| Crystal | Symmetry | System | Functional | Remark | Result | experiment |
|---|---|---|---|---|---|---|
| MgYPdAg | F-43m | - | GGA-PBEsol | - | formation energy -0.53 eV per atom | - |
| Sc2CoSi2 | P4/mbm | neutral silicon monovacancy, 30-atom supercell, elemental reference states | HSE | doubtful: it includes the strain energy of another functional's geometry | E_f 3.65 eV | - |
| Ge2Si(101) surface | I41/amd | 7.7 Å film with H-terminated surfaces | AM05 | - | calculated band-gap energy 1.35 eV | - |
| ZrIr2 | I41/amd | - | r²SCAN | - | a-axis lattice constant 3.954 Å; c 24.86 Å | - |
| InAl4PSb4(100) surface | I-4 | film thickness 19.2 Å | MACE-MPA-0+D3(BJ) (machine-learned potential) | - | E_surf 0.94 J/m² | - |
| V2Pt9Au | P4/mmm | substitutional cobalt on the platinum site (site 4 of 4), 1 of 18 replaced | PET-OMat-S (machine-learned potential) | - | energy of substitution 0.28 eV | - |
| Zr2TaSiC4 | P3m1 | substitutional phosphorus on the silicon site, 1 of 4 replaced | r²SCAN | - | a-axis lattice constant 3.394 Å; c 11.46 Å; average distance from the dopant site to its 4 nearest neighbors 1.950 Å; change in cell volume per atom -0.113 % | - |
| La2Ga2Sn | P4/mbm | neutral La-on-Ga antisite, 30-atom cell, from the pure elements | HSE | doubtful: it includes the strain energy of another functional's geometry | E_f 2.34 eV | - |
| Cu4PdO8 | F-43m | - | LDA | doubtful: it includes the strain energy of another functional's geometry | excess enthalpy over a mechanical mixture of F-43m Cu5O8 and F-43m Pd5O8 90.94 meV per atom | - |
| Ti4Co2Al5 | P2/m | - | MACE-MPA-0 (machine-learned potential) | - | formation energy -0.44 eV per atom | - |
| BeZnTe2(110) surface | I-42d | film thickness 4.1 Å | WC | - | ionization energy 5.62 eV | - |
| Fr2Na3Br5(010) surface | C2/m | film thickness 7.0 Å | HSE12 | - | ionization energy 6.58 eV | - |
| alpha-Ta2C | - | substitutional gallium on the tantalum site, 1 of 18 replaced | r2SCAN+rVV10 | doubtful: it includes the strain energy of another functional's geometry | energy of substitution 2.83 eV | - |
| CaSnO3 | P21/c | - | HSE | - | calculated largest eigenvalue gap in the neighborhood of the Fermi level 4.309 eV; calculated energy of the lowest unoccupied state relative to the highest occupied state 4.309 eV | CaSnO3 (Pnma): band gap = 4.6 eV (powder, diffuse reflectance) |
| ordered Hf0.75Zr0.25Co | R-3m | neutral cobalt-on-zirconium antisite, supercell size: 32 atoms | r²SCAN | - | average outward displacement of the defect's nearest neighbors -0.002 Å; maximum host-atom displacement Δr_max 0.109 Å | - |
| HfZrS2Se2 | Cm | two-dimensional (2D) nanosheet, 1L | HSE06+D3 | - | ionization energy 6.44 eV | - |
| Ca4Mg(001) surface | P-421c | film thickness 15.4 Å | r²SCAN | doubtful | DOS within ~0.2 eV of E_F 1.084 states/eV per atom | - |
| TiPdGe | P-62m | substitutional antimony on the palladium site, with 16.7% antimony | r2SCAN+SOC | - | DOS within ~0.4 eV of E_F 0.678 states/eV per atom | - |
| BaH4O3 | Pmc21 | neutral O interstitial, 32-atom cell, from the pure elements | HSE | - | E_f 1.09 eV | - |
| V2RhPt | Cmmm | neutral platinum-on-rhodium antisite, 32-atom supercell, elemental reference states | PET-OMat-S (machine-learned potential) | - | E_f -0.44 eV | - |
| CsLaCdTe3 | Cmcm | substitutional selenium on the tellurium site (4-fold site), 1 of 18 replaced | B1WC | - | calculated largest eigenvalue gap in the neighborhood of the Fermi level 2.534 eV; calculated energy of the lowest unoccupied state relative to the highest occupied state 2.534 eV | - |
| HgZn6S5Se2 | R3m | neutral sulfur monovacancy (site 1 of 5), 42-atom supercell, elemental reference states | HSE | doubtful: it includes the strain energy of another functional's geometry | E_f 3.89 eV | - |
| ordered PdIn0.75Al0.25(110) surface | P4/mmm | film thickness 8.9 Å | r²SCAN | - | work function 4.57 eV | - |
| MgSc3Pd2 | - | (110) thin film, ~12 Å thick, outermost Mg replaced by Zn | GAM | - | work function 3.37 eV | - |